DFT results

* Sr2SI2 (#164): DD-PBE0 calculated smallest valence-to-conduction band gap at the same k-point 5.348 eV
* CdLiTeI (#160): DFT (PBEsol) (remark: without LO-TO splitting) highest optical phonon frequency at Γ 306 cm^-1
* V2TaZrGe2 (#99): WC D(E) averaged from about 0.4 eV below to about 0.4 eV above EF 0.512 states/eV per atom
* InAuI4 (#82): DFT (PBEsol) Debye temperature (elastic) 92.48 K
* ordered In0.2Ga0.8P0.2Sb0.8 (#82): Hartree-Fock calculated smallest valence-to-conduction band gap at the same k-point 6.464 eV
* SnAu4Sc (#191): DFT-LDA D(E) averaged from about 0.2 eV below to about 0.2 eV above EF 0.422 states/eV per atom
* Zn3Au2CuPd6 (#65): r2SCAN meta-GGA calculated band gap 0.0 eV
* SnIrRuTi (#119): DFT (PBEsol) resistivity ρ at 300 K 32 micro-ohm cm
* ordered Sc0.6In0.4N (#12): PET-MAD-S 1.6 (machine-learned potential) formation energy from the elements -1.3 eV/atom
* ordered NiTe0.25S0.75 (#6), -0.75% [100] uniaxial strain: rVV10 (remark: without LO-TO splitting) highest optical phonon frequency at Γ 335 cm^-1
* InBa3O4F (#140): SevenNet-l3i5 (machine-learned potential) formation energy from the elements -2.5 eV/atom
* ZnTe (F-43m), -1.2% uniaxial strain along [110]: CHGNet 0.3.0+D3(BJ) (machine-learned potential) average volume per atom 28 Å^3/atom [experimental value: unstrained ZnTe (F-43m): volume = 28.22 Å³/atom (diffraction)]